Calculated properties

Crystal; Space group; Case; Theory; Remark; Result; lab value
rutile SnO2; P42/mnm; +0.75% shear strain between [100] and [001]; PBE+SOC; -; computed minimum direct band gap 0.691 eV; unstrained SnO2 (rutile, P42/mnm): band gap 3.8 eV (powder, UV-vis-NIR diffuse reflectance)
HfSnS4 (hafnium tin sulfide); Cmmm, no. 65; +1.5% axial strain along [100] at fixed cross-section; optB88-vdW; -; D(E) averaged from about 0.2 eV below to about 0.2 eV above E_F 0.076 states/eV per atom; -
Na2Zn2CS; P4mm, no. 99; same cell size and shape as Na2Mn2CS; LDA; -; D(E) averaged from about 0.2 eV below to about 0.2 eV above E_F 0.088 states/eV per atom; -
NiO (nickel oxide); Fm-3m, no. 225; -; rigid-ion Morse (force field); not the ground state; K_0 193 GPa; bulk modulus 195 GPa (bunsenite, adiabatic, compression data refitted with Birch-Murnaghan equation)